Computed values

cubic CuPdNiGa in F-43m; GGA-PBE; volume: 13.1 A^3/atom
CuGaSe2 in P3m1; GGA-PBEsol; volume: 21.7 A^3/atom; vs observed: CuGaSe2 (I-42d): volume = 21.76 Å³/atom (293 K, diffraction)
tetragonal LaSc2S4Br in P4/mmm; GGA-PBE; volume: 29.7 A^3/atom
trigonal ZnS in P3m1; GGA-PBEsol; volume: 19.2 A^3/atom; vs observed: ZnS (16-layer polytype, P63mc): volume = 19.78 Å³/atom (diffraction)
cubic Pt2BeGa in Fm-3m; r²SCAN; volume: 13.3 A^3/atom
hexagonal YNi4B in P6/mmm, biaxially strained by +1.2% in the (10-10) plane; GGA-PBEsol; volume: 12.2 A^3/atom
WSi3O8 in C2, -1% uniaxial strain along [001]; PET-OMAD-S (machine-learned potential); volume: 16.2 A^3/atom
t-ZrO2; r²SCAN+SOC; volume: 11.3 A^3/atom; vs observed: volume = 11.16 Å³/atom (diffraction)
monoclinic AlNbN2Br2 in Pm; MACE-MPA-0+D3(BJ) (machine-learned potential) (remark: doubtful: it relaxed to a cell whose proportions differ from the given one's by over 8%); volume: 18.8 A^3/atom
monoclinic GeBiSbTe4 in C2/m, biaxially strained by -2% in the (001) plane; PET-OMat-S (machine-learned potential); volume: 30.9 A^3/atom
α-Sn; MS2; volume: 34.7 A^3/atom; vs observed: volume = 34.19 Å³/atom (diffraction)
MoP in P-6m2, +2.4% biaxial strain in the (0001) plane; r²SCAN; volume: 14.9 A^3/atom; vs observed: unstrained MoP (P-6m2): volume = 14.35 Å³/atom (diffraction)
tetragonal Sr3ZrHf2O9 in P4/mmm, biaxially strained by -0.75% in the (110) plane; GGA-PBEsol; volume: 13.8 A^3/atom
monoclinic Al6Se7 in P21/m; DFT-LDA; volume: 20.3 A^3/atom
orthorhombic Ti10Ge5Si in Amm2; GGA-PBEsol; volume: 15.6 A^3/atom
tetragonal LuYAl2O6 in P4/mmm; GGA-PBE; volume: 10.1 A^3/atom
rhombohedral Zn2SeTe in R3m; GGA-PBEsol; volume: 25.0 A^3/atom
cubic Zn3P2 in Ia-3, P = 20 GPa; PET-OMAD-S (machine-learned potential); volume: 15.1 A^3/atom; vs observed: Zn3P2 (P42/nmc) at ambient pressure: volume = 18.59 Å³/atom (diffraction)
orthorhombic MgZnHgTe3 in Imm2; PET-OMat-S (machine-learned potential); volume: 33.6 A^3/atom
hexagonal VNbC2 in P-6m2, P = 5 GPa; PET-OMat-S (machine-learned potential); volume: 10.3 A^3/atom
tetragonal YSc2GaN4 in P4/mmm, biaxially strained by +1.5% in the (001) plane; GGA-PBE; volume: 12.4 A^3/atom
rhombohedral CoNi in R-3m; MEAM (force field); volume: 11.0 A^3/atom
rhombohedral Ni4GeSi3 in R3; MACE-MPA-0 (machine-learned potential); volume: 11.7 A^3/atom
Cd2Zn2Se3Te in Cm, -1.5% biaxial strain in the (001) plane; SevenNet-0 (machine-learned potential); volume: 27.7 A^3/atom